compound, space group, system, method, remark, result, experimental value
Ca2NiNb2O8, C2/c, -, r²SCAN+U, -, effective mass of holes at 8° to the ab-plane normal 2.2 m₀; hole band mass in a direction inclined at 8° to [100] 6.4 m₀; hole effective mass along [010] 15 m₀, -
ordered Ta1.5Nb1.5Sb, Pmm2, -, r2SCAN, -, lightness (L*) 79; a* -2; b* (CIELAB color) -1; C*ab 2, -
ScZr2NiCu2In3, Amm2, -, r2SCAN, -, Drude plasma energy ħΩ_p 2.30 eV; root-mean-square Fermi velocity 2.78 ×10⁵ m/s; figure of merit ρ0λ 28.6 ×10⁻¹⁶ Ω m²; smallest principal plasma frequency 1.33 eV; max. plasma freq. 3.36 eV; resistivity scaling figure of merit ρλ for the best axis 14.1 ×10⁻¹⁶ Ω m², -
sodium thallium vanadium chloride Na2TlVCl6, P1, -, r²SCAN+U+rVV10, -, electron effective mass m* 8.50 m₀, -
hafnium niobium carbide HfNbC, Pmn21, -, r2SCAN, -, G-modulus 109 GPa; Young's modulus E 278 GPa; Poisson's ratio ν 0.28; mass per unit volume 10.3 g/cc; bulk modulus B 205 GPa; universal anisotropy index A^U 1.2, -
CuNpO4, P21/c, -, r2SCAN, -, energy separation to the next valence band of the same spin 0.08 eV, -
VBr3, P-1, -, r²SCAN+U+rVV10, -, effective mass of electrons at an angle of 28° to the crystallographic b axis 3.0 m₀; effective mass of electrons at an angle of 5° to the crystallographic c axis 5.3 m₀; CB effective mass me* at 29° from the a* direction 15 m₀, -
intermetallic HfTa2Ru3, P4/mmm, -, r2SCAN, -, λ at the reflectance dip 690 nm; dip reflectivity R_dip 42 %, -
Sr4Cu2Fe3O8Se2, I4/mmm, -, r2SCAN, -, bulk modulus B0 86 GPa, -
bismuth cadmium plutonium oxide BiCdPuO6, P-31c, -, r²SCAN+U, -, magnetization M 0.0 μ_B/atom, -
ZnIn2Te4 (zinc indium telluride), P-42m, -, r²SCAN+SOC, -, energy separation between the VBM and the split-off band 0.79 eV; spin splitting of the valence band 0.00 meV; valence-band linear Rashba/Dresselhaus spin-splitting coefficient 0.14 eV Å; conduction-electron spin splitting 34 meV; conduction-band spin-splitting coefficient α 0.81 eV Å, -
ordered ZnSiAs1.5P0.5, C2, -, GW (G0W0@r²SCAN), -, calculated smallest valence-to-conduction band separation at the same k-point 1.95 eV; quasiparticle weight at the valence band maximum 0.78; Z_CBM 0.80; calculated Eg (with SOC) 1.90 eV; calculated spin-orbit-corrected direct band-gap energy 1.90 eV, -
C-type YbDS, -, -, r2SCAN, -, bulk modulus B0 156 GPa, bulk modulus = 141 GPa
C4H12AlN, P21/c, -, r²SCAN+rVV10, -, E_above_hull 216 meV atom⁻¹; cohesive energy per atom 3.93 eV atom⁻¹; mass per unit volume 1.06 g/cc, -
samarium iron silicide SmFeSi, P4/nmm, -, r2SCAN, -, 400–700 nm absorption cross section per volume of a sphere in water in the small-particle limit 18 μm²/μm³; 700–1350 nm absorption cross section per volume of a sphere in water in the small-particle limit 6.8 μm²/μm³, -
AcAg2O4, C2/c, -, r2SCAN, -, hole effective mass along [010] 11 m₀; effective mass of holes at 15° to the bc-plane normal 13 m₀; mh* (15° from c) 28 m₀, -
Ag3IrCl2F6, C2/m, -, r2SCAN, -, formation energy per atom -1.3 eV atom⁻¹, -
sodium copper cadmium selenide NaCuCdSe2, P2/c, -, r2SCAN, -, E_above_hull 62 meV atom⁻¹; cohesive energy per atom 2.93 eV atom⁻¹; mass per unit volume 4.94 g/cc, -
strontium erbium indium chloride SrErInCl6, P-31c, -, HSE06, 4f levels left out, calculated smallest valence-to-conduction band separation at the same k-point 4.56 eV, -
Sc3RuAl3Ge2, P-62m, -, r2SCAN, -, Sc 3d electron count per atom (filled states) 1.8; occupied Sc 3d band center relative to the Fermi level -2.15 eV; Ru 4d electron count per atom (filled states) 7.6; occupied Ru 4d band center relative to the Fermi level -2.22 eV; Al 3p electron count per atom (filled states) 2.2; occupied Al 3p band center relative to the Fermi level -3.56 eV, -
hafnium vanadium antimonide Hf5VSb2, I4/mcm, Sb-121 Moessbauer spectrometry, r2SCAN, -, chemical isomer shift of antimony with respect to InSb 2.10 mm/s; signed quadrupole coupling constant (QCC) of Sb -6.54 mm/s; electric field gradient (EFG) Vzz at antimony nuclei 14.9 ×10²¹ V/m²; antimony electric field gradient (EFG) asymmetry parameter 0.81, -
intermetallic ScRhIrZn, F-43m, -, r2SCAN, -, absorptive part of the interband relative permittivity at 3 eV 12; absorptive part of the interband relative permittivity at 5 eV 15, -
ZnFeGe2O6, P21/c, -, r²SCAN+U, -, effective mass of electrons at an angle of 23° to the crystallographic c axis 0.31 m₀; me* at 4° from [101] 0.35 m₀; electron effective mass along b 0.36 m₀, -
manganese titanium sulfide Mn2TiS4, C2/m, -, r2SCAN, -, ⟨μ_spin(Mn)⟩ including induced moments 4.83 μ_B, -
intermetallic Y6Ir2Ga, Immm, -, r2SCAN, -, 400–700 nm absorption cross section per volume of a sphere in water in the small-particle limit 17 μm²/μm³; 700–1350 nm absorption cross section per volume of a sphere in water in the small-particle limit 5.1 μm²/μm³, -
antifluorite dirubidium oxide, Fm-3m, -, HSE06, -, calculated energy gap 2.8 eV, -
intermetallic LaRh2In, P4/mmm, -, r2SCAN, -, R(450 nm) 41 %; R(550 nm) 48 %; R(633 nm) 54 %; R(650 nm) 56 %, -
CaCo2SiC, Cmcm, -, r2SCAN, -, λ at the reflectance dip 740 nm; dip reflectivity R_dip 47 %, -
Y6BiSb3Te2, C2/m, -, r²SCAN+rVV10, -, mean Bader atomic volume of yttrium 17.0 Å³; mean Bader atomic volume of bismuth 43.7 Å³; mean Bader atomic volume of antimony 42.0 Å³; mean Bader atomic volume of tellurium 41.8 Å³, -
sodium silver tin bromide NaAgSn2Br6, R3, -, r²SCAN+rVV10, -, distance between the nearest silver and bromine atoms 2.78 Å; distance between the nearest tin and bromine atoms 2.83 Å; distance between the nearest sodium and bromine atoms 2.86 Å, -
intermetallic Ba3Pt8Zn, R3m, -, r2SCAN, -, Ba 5d contribution to N(EF) in states per eV per Ba atom 0.12; Pt 5d contribution to N(EF) in states per eV per Pt atom 0.40; Zn 3d contribution to N(EF) in states per eV per Zn atom 0.002, -
lanthanum scandium platinum phosphide La2ScPt7P3, I-4m2, -, r2SCAN, -, bulk modulus B0 167 GPa, -